First-principles data

[BEEF-vdW] Ca6Cd2N in Fm-3m: heat of formation = -0.44 eV per atom
[DFT (PBEsol)] VAu2 in P6/mmm (remark: not the ground state; doubtful): heat of formation = 0.10 eV per atom
[rev-vdW-DF2] Si3Te4 in R-3m: heat of formation = 0.08 eV per atom
[DFT (PBEsol)] Pb8Cd2SeS5Te4 in Cm: heat of formation = -0.44 eV per atom
[r²SCAN+D4] MgLuCu2 in P4/mmm: heat of formation = -0.12 eV per atom
[SevenNet-0 (machine-learned potential)] Cs2RbNbOF5 in I4mm: heat of formation = -2.77 eV per atom
[RPA@PBEsol] FeCo2Ga in P4/mmm (remark: doubtful: it includes the strain energy of another functional's geometry): heat of formation = -0.20 eV per atom [experiment: FeCo2Ga (Fm-3m): formation enthalpy -103.2 kJ/mol (powder, 298 K, high-temperature direct synthesis calorimetry)]
[SCAN] La3RuPb in Pm-3m: heat of formation = -0.59 eV per atom
[DFT (PBEsol)] Ni2VTaO6 in R3: heat of formation = -1.85 eV per atom
[r²SCAN+D3(BJ)] Sb2Ga2Se3Te3 in R3m: heat of formation = -0.27 eV per atom
[DFT (PBEsol)] Zn7BeSe7Te in P3m1: heat of formation = -0.61 eV per atom
[PET-OMat-S (machine-learned potential)] Mg2Fe3Al in R-3m: heat of formation = -0.02 eV per atom
[PET-MAD-S 1.6 (machine-learned potential)] CaC2-II in C2/c: heat of formation = -0.20 eV per atom [experiment: CaC2 (C11, I4/mmm): formation enthalpy -59.8 kJ/mol (298 K)]
[DFT (PBEsol)] Ba2HfSTe2Se in Immm: heat of formation = -1.69 eV per atom
[vdW-DF-cx] MnCo3Te2Se2 in Cmm2 (remark: doubtful: it includes the strain energy of another functional's geometry): heat of formation = -0.12 eV per atom
[DFT (PBEsol)] Ce2RhCuGe4 in Amm2: heat of formation = -0.70 eV per atom
[DFT (r2SCAN)] BaBi2O4 in Cmcm: heat of formation = -1.73 eV per atom
[DFT (PBEsol)] TaVS5 in P-1: heat of formation = -0.74 eV per atom
[DFT-LDA] Li3TaSe4 in I-42m: heat of formation = -0.97 eV per atom
[PET-OMat-S (machine-learned potential)] AuCuAgSn in Ama2: heat of formation = -0.02 eV per atom
[PET-OMat-S (machine-learned potential)] Li2InGaSSe3 in P1: heat of formation = -0.92 eV per atom
[DFT (r2SCAN)] Ba3La6CoRu2 in P-31m: heat of formation = -0.10 eV per atom
[PET-OMat-S (machine-learned potential)] CeIrAl4Si2 in P4/mmm: heat of formation = -0.63 eV per atom
[HSE06+D3(BJ)] PdTeI2 in P21/m (remark: doubtful: it includes the strain energy of another functional's geometry): heat of formation = -0.51 eV per atom